Within HSE06 hybrid DFT, TlSe-type TlInS2 (space group I4/mcm) is found to have a computed band gap of 1.49 eV. Experimentally, TlInS2 (C2/c) has a band gap of 2.2 eV (indirect). Li4(PO4)F (space group P2_1, no. 4) was studied in DD-r2SCANH, where its computed band gap equals 11.04 eV. Li4Si3O8 (space group P-4, no. 81) was studied in HSE06 hybrid DFT, where its computed band gap equals 7.04 eV. RbSb4O6I (space group P6/mmm, no. 191) was studied in HSE06 hybrid DFT, where its computed band gap equals 3.38 eV. Cs2Ba(O2)2 (space group Fddd, no. 70) was studied in r2SCAN meta-GGA, where its computed band gap equals 2.26 eV. Within r2SCAN+rVV10, MgS (space group F-43m) is found to have a computed band gap of 4.11 eV. trichloroisocyanuric acid (space group C2/c, no. 15) was studied in r2SCAN+D4, where its computed band gap equals 3.66 eV. Within vdW-DF-cx, Bi2O2S (space group I4/mmm) is found to have a computed band gap of 0.82 eV. Pt6S5Br2 (space group I-4m2, no. 119) was studied in HSE06+D3, where its computed band gap equals 1.81 eV. Within HSE06 hybrid DFT, CsCuS (space group Cmcm, no. 63) is found to have a computed band gap of 2.62 eV. Co2NiSi (space group Fm-3m, no. 225) was studied in r2SCAN meta-GGA, where its computed band gap equals 0.00 eV. potassium indium tungstate (space group R-3, no. 148) was studied in HSE06 hybrid DFT, where its computed band gap equals 6.04 eV. IrPt8B (space group P-31m, no. 162) was studied in DFT (PBE), where its computed band gap equals 0.00 eV. Within r2SCAN meta-GGA, KY2SbTe2 (space group P-3m1) is found to have a computed band gap of 0.59 eV. Within DFT (PBE), Pb2(SO4)(S2O3) (space group Cm, no. 8) is found to have a computed band gap of 3.35 eV. CsTaF6 (space group F-43m) was studied in HSE06 hybrid DFT, where its computed band gap equals 8.81 eV. Within r2SCAN meta-GGA, SrMoO3 (space group Imma) is found to have a computed band gap of 0.00 eV. Within r2SCAN+D4, Te2SO7 (space group Pmn2_1, no. 31) is found to have a computed band gap of 4.08 eV. yttrium oxysulphide (space group Amm2, no. 38) was studied in HSE06 hybrid DFT, where its computed band gap equals 3.69 eV. In the lab, Y2O2S (P-3m1) shows a band gap of 4.8 eV. vacancy-ordered double perovskite rubidium hexachlorostannate was studied in HSEsol, where its computed band gap equals 3.97 eV. As measured, it has an optical gap of 4.42 eV (powder, diffuse reflectance). Within HSE06 hybrid DFT, sodium peroxydisulfate (space group P-1, no. 2) is found to have a computed band gap of 6.35 eV. Within HSE06 hybrid DFT, vanadium monoxide (space group P6_3/mmc, no. 194) is found to have a computed band gap of 3.29 eV. RbMnO2 (space group P2_1/m, no. 11) was studied in r2SCAN+U+rVV10, where its computed band gap equals 2.32 eV. BaLuCuSe3 (space group Cmcm, no. 63) was studied in HSE06 hybrid DFT, where its computed band gap equals 1.82 eV. calcium tellurite (space group P2_1, no. 4) was studied in DD-r2SCANH with spin-orbit coupling, where its computed band gap equals 5.76 eV. LiSrBi (space group Pnma, no. 62) was studied in HSE06 hybrid DFT, where its computed band gap equals 1.07 eV. aluminium phosphate (space group P2_1, no. 4) was studied in DD-r2SCANH, where its computed band gap equals 10.62 eV. Experimentally, AlPO4 (phase not stated) has an optical gap of 8.1 eV. Within HSE06 hybrid DFT, LuOF (space group Pca21) is found to have a computed band gap of 6.29 eV. Li4AgI5 (space group I4/m, no. 87) was studied in HSEsol, where its computed band gap equals 3.35 eV. PbHgCl4 (space group I41/a) was studied in HSE06+D3, where its computed band gap equals 4.01 eV. rock-salt SrS (space group Fm-3m) was studied in DD-RSH-CAM with spin-orbit coupling, where its computed band gap equals 4.25 eV. Experimentally, it has a band gap of 4.1 eV. YMnPd2Sb2 (space group P-4m2, no. 115) was studied in DFT (PBE), where its computed band gap equals 0.00 eV.